DFT results

Task: estimate the HSE06+D3(BJ) result for a neutral Sc vacancy (site 3 of 3) in ScSbSeTe2 (space group P1) (30-atom cell, from the pure elements) (remark: doubtful: it includes the strain energy of another functional's geometry).
Answer: E_form 5.60 eV

Task: estimate the hybrid DFT (HSE06) result for a neutral Ga-on-Zn antisite in YZnGa2 (space group P4/mmm) (32-atom cell).
Answer: near-Fermi-level density of states (DOS, window half-width ≈ 0.4 eV) 0.270 states/eV per atom

Task: estimate the PET-OMat-S (machine-learned potential) result for TaVGe (space group Imma, no. 74).
Answer: arithmetic mean of the Voigt and Reuss shear moduli 77.03 GPa, E_VRH 203.0 GPa, Poisson's ratio νH in the Hill approximation 0.318, longitudinal wave velocity of the polycrystalline aggregate 5.120 km/s, S-wave velocity of the polycrystalline material 2.647 km/s and θD^el 355.1 K

Task: estimate the DFT (r2SCAN) result for Cd4OSe3 (space group Pmn21).
Answer: formation energy per atom -0.83 eV/atom

Q: What does HSEsol give for a neutral Ca-on-Rh antisite in Ca2RhPdSn4 (space group Amm2, no. 38) (32-atom host supercell)?
A: The near-Fermi-level density of states (DOS, window half-width ≈ 0.4 eV) is 0.333 states/eV per atom.

Q: What does PBEsol+DMFT give for a substitutional Ni impurity at the Ir site in Ti5TaIr2 (space group P-4m2, no. 115) (on 1 of 8 sublattice sites)?
A: The maximum PM-phase persistent d-shell moment is 0.206 μ_B and the largest unscreened (instantaneous) d-shell local moment is 1.633 μ_B.

Q: What does hybrid DFT (HSE06) give for the PtPd6Au2 (100) surface (space group C2/m, no. 12) (8.3-Å-thick slab) (remark: doubtful: it includes the strain energy of another functional's geometry)?
A: The surface energy σ is 1.45 J/m².

Q: What does DFT (r2SCAN) give for Al5P2Sb3 (space group Imm2, no. 44)?
A: The formation energy per atom is -0.41 eV/atom.

Q: What does r2SCAN-L give for Pt9Pd2Sb (space group P4/mmm, no. 123)?
A: The near-Fermi-level density of states (DOS, window half-width ≈ 0.4 eV) is 1.210 states/eV per atom.

Q: What does DFT (PBEsol) give for a neutral Cr monovacancy (site 1 of 2) in MgFeCr4O8 (space group Imm2, no. 44) (pure-element reservoirs, 28-atom supercell)?
A: The E_form is 2.31 eV.

Q: What does DFT (r2SCAN) give for the Nb4B2SnAs (11-20) surface (space group P-6m2, no. 187) (5.0-Å-thick slab)?
A: The near-Fermi-level density of states (DOS, window half-width ≈ 0.2 eV) is 0.487 states/eV per atom.

Task: estimate the DFT (r2SCAN) result for the NbPt2 (110) surface (space group I4/mmm, no. 139) (4.8-Å-thick slab).
Answer: work function 4.70 eV

Task: estimate the PET-MAD-S 1.6 (machine-learned potential) result for Cs substituting for Ba (site 1 of 2) in 4H-BaRuO3 (space group P63/mmc) (1 in 8).
Answer: substitutional energy 3.84 eV

Task: estimate the SevenNet-0 (machine-learned potential) result for the SrAuP (001) surface (space group P2_13, no. 198) (6.5-Å-thick slab).
Answer: surface energy σ 0.55 J/m²

Q: What does PBEsol0 give for Tl substituting for Al in BaAl (space group R-3m) (1 in 14) (remark: doubtful)?
A: The calculated width of the largest electronic gap close to EF is 0.926 eV and the calculated ε(lowest unoccupied) − ε(highest occupied) is 0.926 eV.

Q: What does r2SCAN50 give for Cs2LiAlCl6 (space group P-3m1, no. 164)?
A: The calculated width of the largest electronic gap close to EF is 9.316 eV and the calculated ε(lowest unoccupied) − ε(highest occupied) is 9.316 eV.

Task: estimate the DFT (r2SCAN) result for Cs2WBr6 (space group Fm-3m, no. 225).
Answer: V/N 34.7 Å3/atom
In the lab, Cs2WBr6 (Fm-3m) shows a volume of 34.34 Å³/atom (diffraction).

Task: estimate the hybrid DFT (HSE06) result for La4PSe2S (space group I4/mmm).
Answer: elastic stiffness c33 184.0 GPa, elastic stiffness c44 27.67 GPa, mixing energy relative to La4PSe3 and La4PS3 in the I4/mmm structure 12.64 meV/atom, Poisson's ratio νH in the Hill approximation 0.264, longitudinal wave velocity of the polycrystalline aggregate 4.802 km/s and S-wave velocity of the polycrystalline material 2.721 km/s

Task: estimate the DFT (r2SCAN) result for Hf2FeNi6 (space group C2/m, no. 12).
Answer: density 11.15 g/cc, ⟨dNN⟩ 2.456 angstrom, cell length a 4.735 angstrom, cell length b 8.006 angstrom, c-axis length 6.240 angstrom and cell angle beta (conventional cell) 105.6 degrees

Task: estimate the r2SCAN+SOC result for a substitutional In impurity at the Au site in BaAuSn3 (space group I4mm, no. 107) (on 1 of 5 sublattice sites).
Answer: near-Fermi-level density of states (DOS, window half-width ≈ 0.4 eV) 0.317 states/eV per atom

Q: What does DFT (PBEsol) give for a neutral Hf monovacancy in Ba2SrHf2O7 (space group I4/mmm, no. 139) (24-atom host supercell)?
A: The net magnetic moment of the simulation cell (spin only) is 4 μ_B and the maximum local spin moment is 0.709 μ_B.

Q: What does HSE12s give for the ZrNbN (100) surface (space group P4/nmm, no. 129) (9.9-Å-thick slab) (remark: doubtful: it includes the strain energy of another functional's geometry)?
A: The surface energy σ is 2.42 J/m².

Task: estimate the DFT (r2SCAN) result for a neutral O interstitial in Ba3Sr2Ca (space group Cmmm) (24-atom cell).
Answer: displacement d_max of the most displaced host atom 0.375 angstrom

Q: What does PET-OMAD-S (machine-learned potential) give for the Be2Hf (11-20) surface (space group P6/mmm, no. 191) (15.1-Å-thick slab)?
A: The surface energy σ is 2.42 J/m².